1. MoMn2Al5 in I4/mmm, No. 139, uniaxial strain ε = -1.5% along [100]: DFT (PBEsol) average volume per atom 14 Å^3/atom
2. BZO (BaZrO3) in R-3, No. 148: PET-OMat-S (machine-learned potential) average volume per atom 17 Å^3/atom [lab value: BaZrO3 (Pm-3m): volume 14.73 Å³/atom (diffraction)]
3. AgIn5 in Cmmm, No. 65: PET-OMat-S (machine-learned potential) (remark: doubtful: it relaxed to a cell whose proportions differ from the given one's by over 8%) average volume per atom 26 Å^3/atom
4. Rb3SbBr6 in Fm-3m, No. 225, at 3 gigapascals: SevenNet-l3i5 (machine-learned potential) average volume per atom 38 Å^3/atom
5. V2Si in I4/mmm, No. 139: DFT (PBEsol) average volume per atom 13 Å^3/atom
6. Ti7In4 in R-3m, No. 166: DFT (PBEsol) average volume per atom 19 Å^3/atom
7. NbMo3S3Se5 in P3m1, No. 156, at 1 gigapascals: rev-vdW-DF2 average volume per atom 19 Å^3/atom
8. Ba2IrPtIn4 in Amm2, No. 38, uniaxial strain ε = +2% along [010]: DFT (PBEsol) average volume per atom 25 Å^3/atom